Calculations on ZrTiSi$_2$ (Pmc2$_1$) with PBE yield a unit-cell edge length a of 3.728 Å, a lattice parameter b of 5.182 Å, a unit cell dimension c of 6.813 Å, a density of 4.927 g/cm^3, a ⟨d$_{NN}$⟩ of 2.549 Å and a shortest interatomic contact of 2.436 Å.

Calculations on Bi incorporated on the Pb sublattice in PbZnS$_2$ (P6$_3$mc) (1 out of 8) with rev-vdW-DF2 yield a unit-cell edge length a of 3.873 Å, a unit cell dimension c of 14.73 Å, a mean dopant–neighbour distance over the 3 closest atoms of 2.663 Å and a lattice volume change on a per-atom basis of -0.745 %.

With r²SCAN, we obtain for Au substituting for Ni (site 2 of 3) in PtNi3Si4 (Pm) (16.7% Au) a unit-cell edge length a of 5.317 Å, a lattice parameter b of 3.460 Å, a unit cell dimension c of 5.793 Å, a mean dopant–neighbour distance over the 10 closest atoms of 2.655 Å and a lattice volume change on a per-atom basis of 4.652 %.

Measurements on TaS2 (P63/mmc) find a = 3.317, c = 12.11 Å (powder XRD) and a density of 6.86 g/cm³ (hexagonal). With PBE+D3(BJ), we obtain for 2H-TaS2 (P63/mmc) a unit-cell edge length a of 3.301 Å, a unit cell dimension c of 12.03 Å, a density of 7.173 g/cm^3, a ⟨d$_{NN}$⟩ of 2.467 Å and an average interlayer distance d of 6.013 Å.